First-principles data

r2SCAN+rVV10 run on Ga4BaSe7 (space group #31) finished: modulus of rigidity (G) = 18 GPa, Young's modulus E = 47 GPa [measured: Ga4BaSe7 (Pc): Young's modulus = 57.6 GPa (single crystal, 289.85 K, nanoindentation)]
r2SCAN+rVV10 run on Li2SrGeTe4 (space group I-42m), (211) surface finished: E_surf = 0.5 J m⁻²